DFT results

In2AlP2Sb (space group I-4m2) | PBE | hole mass (harmonic mean over directions) 0.120 m_e
Al2BP3 (space group I-4m2), +1% uniaxial strain along [100], other dimensions held | PBEsol | hole mass (harmonic mean over directions) 0.332 m_e | energy relative to the unstrained cell 0.982 meV/atom | uniaxial stress, positive in tension 1.838 GPa
rutile SnO2, biaxially strained by +1.5% in the (001) plane | PBEsol | hole mass (harmonic mean over directions) 1.430 m_e | shear modulus (Hill average) 86.19 GPa | Young's modulus (Hill average) 221.4 GPa | elastic constant C11 207.4 GPa | elastic constant C12 134.3 GPa [measured: unstrained SnO2 (P42/mnm): shear modulus = 101.8 GPa (single crystal, average of measured elastic constants), Young's modulus = 230 GPa (typical, dense ceramic); unstrained SnO2 (cassiterite (rutile structure), P42/mnm): C11 = 261.7 GPa (298 K), C12 = 177.2 GPa (298 K)]
Ga2AlN3 (space group I-4m2), at the lattice parameters of In2AlN3 | PBEsol | hole mass (harmonic mean over directions) 0.274 m_e
CdZn3O4 (space group P-43m), on the lattice of MgZn3O4 | PBE+D3(BJ) | hole mass (harmonic mean over directions) 0.327 m_e
B1 KF | PBEsol (remark: doubtful) | hole mass (harmonic mean over directions) 2.635 m_e
antifluorite Li2Se (space group Fm-3m), +1.6% uniaxial strain along [001] | r2SCAN | hole mass (harmonic mean over directions) 0.622 m_e | energy relative to the unstrained cell 0.872 meV/atom | uniaxial stress, positive in tension 1.010 GPa
MgZnTe2 (space group P-4m2), +1% biaxial strain in the (001) plane, other dimensions held | MS2 | hole mass (harmonic mean over directions) 0.327 m_e
Mg2SiO4 (space group Fd-3m) | vdW-DF-C09 (remark: doubtful) | hole mass (harmonic mean over directions) 6.830 m_e
cubic SrF2, at 15 GPa | SCAN (remark: doubtful) | hole mass (harmonic mean over directions) 2.950 m_e
CsNaS (space group P4/nmm) | LDA | hole mass (harmonic mean over directions) 1.188 m_e
rock-salt SrS (space group Fm-3m), uniaxial strain ∥ [001]: -0.5% | PW91 | hole mass (harmonic mean over directions) 0.520 m_e
Li3As (space group P6_3/mmc) | PBE+D3(BJ) | hole mass (harmonic mean over directions) 0.507 m_e
InI (space group Cmcm) | GLLB-SC | hole mass (harmonic mean over directions) 0.206 m_e
SnSiO4 (space group I41md) | PBEsol | hole mass (harmonic mean over directions) 1.369 m_e | shear modulus (Hill average) 94.95 GPa | Young's modulus (Hill average) 248.4 GPa | highest zone-centre vibration of the computed cell 854.9 cm⁻¹ | Poisson's ratio (Hill average) 0.308 | longitudinal speed of sound in a polycrystal 7.677 km/s
Ag2PtCl6 (space group Fm-3m) | WC | hole mass (harmonic mean over directions) 1.642 m_e
GeS2 (space group I-42d), at the lattice parameters of GeSe2 | PBEsol | hole mass (harmonic mean over directions) 1.613 m_e
InB2N2P (space group P3m1) | LDA | hole mass (harmonic mean over directions) 0.351 m_e
ZnO, biaxially strained by +2.4% in the (0001) plane | GLLB-SC | hole mass (harmonic mean over directions) 0.646 m_e [measured: unstrained ZnO (wurtzite, P63mc): hole mass = 0.59 m_e (single value)]
BN (space group Fmm2) | GFN1-xTB (tight binding) (remark: doubtful) | hole mass (harmonic mean over directions) 1.361 m_e
B3 BeTe | AM05 | hole mass (harmonic mean over directions) 0.278 m_e
YScIn2N4 (space group P4mm) | r2SCAN | hole mass (harmonic mean over directions) 0.745 m_e
ZrSiC2 (space group P63mc) | PBE | hole mass (harmonic mean over directions) 0.721 m_e
zinc-blende GaAs (space group F-43m), +2.25% shear strain between [110] and [001] | PBEsol (remark: doubtful: the gap is so narrow that the bands may be inverted) | hole mass (harmonic mean over directions) 0.058 m_e [measured: unstrained GaAs (F-43m): hole mass = 0.5 m_e (averaged)]